Computed values

Y2Ir3Cu (R-3m)
functional: DFT-r2SCAN
density ρ: 13.04 g/cm^3
energy above the convex hull of competing phases: 18 meV per atom
E_coh: 6.29 eV per atom
N(EF): 0.71 per eV per atom

MoSe2 (P63mc)
functional: DFT-HSE06
calculated minimum direct band gap: 1.85 eV
calculated band gap with SOC: 1.38 eV
measured: MoSe2 (P63/mmc): smallest direct gap 1.47 eV (single crystal, optical absorption), band gap 1.1 eV (n-type)

TaMo2Si6 (I4/mmm)
functional: DFT-r2SCAN
magnetic moment: 0.00 Bohr magnetons per atom

LuYCo4 (P-3m1)
functional: DFT-r2SCAN
cell volume per atom: 15.2 Å³/atom

Hf2Zr2Os2PdPtSb4 (C2), (20-1)-oriented surface
functional: DFT-r2SCAN
remark: may be polar
surface energy σ: 1.70 J/m²

Mg3W2Mo3N10 (P63/mmc)
functional: DFT-r2SCAN
magnetic moment: 0.00 Bohr magnetons per atom

ScGaNb2O8 (Cm), (110)-oriented surface
functional: DFT-r2SCAN
surface energy σ: 0.87 J/m²

Mg4Se3S (R3m)
functional: HSE06 with spin-orbit coupling where it matters, at 300 K
HSE06 electron DOS mass: 1.55 m0